Q: What does GGA-PBEsol give for RhN$_3$O$_6$ (space group R3, rhombohedral) (compare: elements)?
A: The volume V from the PBE functional revised for solids (PBEsol) is 11.45 A^3/atom and the PBEsol formation enthalpy ΔH$_f$ at 0 K is -0.474 eV per atom.

Q: What does GGA-PBEsol give for NbPt3Si (space group P4/nmm) (compare: mixture)?
A: The volume V from the PBE functional revised for solids (PBEsol) is 15.48 A^3/atom and the PBEsol formation enthalpy ΔH$_f$ at 0 K is -0.742 eV per atom.

Task: estimate the GGA-PBEsol result for MoNb$_2$Si$_2$ (space group P4/mbm, tetragonal) (compare: mixture).
Answer: volume V from the PBE functional revised for solids (PBEsol) 15.09 A^3/atom and PBEsol formation enthalpy ΔH$_f$ at 0 K -0.612 eV per atom

Q: What does GGA-PBEsol give for Co$_4$LaB (space group P6/mmm, hexagonal) (compare: mixture)?
A: The volume V from the PBE functional revised for solids (PBEsol) is 12.44 A^3/atom, the PBEsol formation enthalpy ΔH$_f$ at 0 K is -0.220 eV per atom and the PBEsol max. site moment is 1.59 μ_B.

Q: What does GGA-PBEsol give for Rh$_2$BaSi$_2$ (space group I4/mmm, tetragonal) (compare: structure)?
A: The volume V from the PBE functional revised for solids (PBEsol) is 19.70 A^3/atom and the PBEsol formation enthalpy ΔH$_f$ at 0 K is -0.890 eV per atom.

Task: estimate the GGA-PBEsol result for Ba2CaRuSb3 (space group P21/m) (compare: mixture).
Answer: volume V from the PBE functional revised for solids (PBEsol) 32.91 A^3/atom and PBEsol formation enthalpy ΔH$_f$ at 0 K -0.772 eV per atom

Task: estimate the GGA-PBEsol result for calcite-type AlBO3 (space group R-3c) (compare: mixture).
Answer: volume V from the PBE functional revised for solids (PBEsol) 7.94 A^3/atom and PBEsol formation enthalpy ΔH$_f$ at 0 K -2.785 eV per atom
Experiment gives it a volume of 7.91 Å³/atom (diffraction).

Q: What does GGA-PBEsol give for CaSO$_4$ (space group P$\bar{6}$, hexagonal) (compare: structure)?
A: The volume V from the PBE functional revised for solids (PBEsol) is 12.14 A^3/atom and the PBEsol formation enthalpy ΔH$_f$ at 0 K is -1.839 eV per atom.
Experimentally, CaSO4 (Cmcm) has a volume of 12.71 Å³/atom (diffraction). Experimentally, CaSO4 (α) has a formation enthalpy of -1425.2 kJ/mol (298 K).